Task: estimate the DFT (PBEsol) result for the (100) surface of Ga2InPAs2 in I-4m2 (6.1 Å film).
Answer: mean nearest-neighbour distance 2.446 angstrom, slab thickness between the outermost nuclei 4.710 angstrom and closest atom–atom distance 2.356 angstrom

Task: estimate the optB88-vdW result for a neutral Mo vacancy in WMoS2Se2 in P-6m2 (under -1.5% of biaxial strain in the (0001) plane (on the ordered crystal's own axes), 24-atom cell).
Answer: computed largest spacing between adjacent energy levels near the Fermi level 0.226 eV and computed E_gap (HOMO-LUMO) 0.000 eV
As measured, WMoS2Se2 (alloy, P63/mmc) has an optical gap of 1.74 eV (nanostructure, UV-Vis absorbance).

Task: estimate the PET-MAD-S 1.6 (machine-learned potential) result for an ultrathin sheet of MgZnAsCl in P3m1 (1 layer) (remark: doubtful: it includes the strain energy of another functional's geometry).
Answer: heat of formation -0.87 eV per atom

Q: What does DFT (PBEsol) give for Zn substituting for Si in Ti2SiGe in Pmmm (1 in 8) (remark: doubtful)?
A: The substitutional energy is 0.62 eV.